First-principles data

| formula | symmetry | method | calculated band gap Eg [eV] | observed |
|---|---|---|---|---|
| Rb2KMg2F7 | I4/mmm | hybrid DFT (HSE06) | 8.96 | - |
| V2SiO4 | Pmma, no. 51 | hybrid DFT (HSE06) | 2.67 | - |
| La12Ru36Si23C | P-6m2 | DFT (r2SCAN) | 0.00 | - |
| ordered Mg0.5Zn0.5RuSi | P-4m2, no. 115 | hybrid DFT (HSE06) | 0.00 | - |
| ordered CuGa0.75Al0.25Te2 | P-4, no. 81 | DD-RSH-CAM with spin-orbit coupling | 1.55 | CuGa0.75Al0.25Te2 (alloy, I-42d): band gap = 1.34 eV (nanostructure) |
| V2ZnO6 | C2/m, no. 12 | DFT (r2SCAN) | 2.60 | V2ZnO6 (C2): optical gap = 2.09 eV (from a Tauc plot for an indirect gap, at an unstated temperature, by diffuse reflectance, on a powder) |
| B6O | R-3m | hybrid DFT (HSE06) | 2.80 | - |
| GaAgTeSe | I212121, no. 24 | hybrid DFT (HSE06) | 1.32 | - |
| CuBiOSe | P4/nmm, no. 129 | hybrid DFT (HSE06) | 1.13 | band gap = 0.8 eV (tetragonal ZrCuSiAs type, powder, 300 K, UV-Vis diffuse reflectance) |
| Ba2AsF | P21/c, no. 14 | evGW0 | 2.51 | - |
| ordered Sn0.5Ge0.5Se2 | I-4, no. 82 | hybrid DFT (HSE06) | 2.23 | - |
| W8HfRhLu14O48 | P2, no. 3 | DFT (r2SCAN) | 1.78 | - |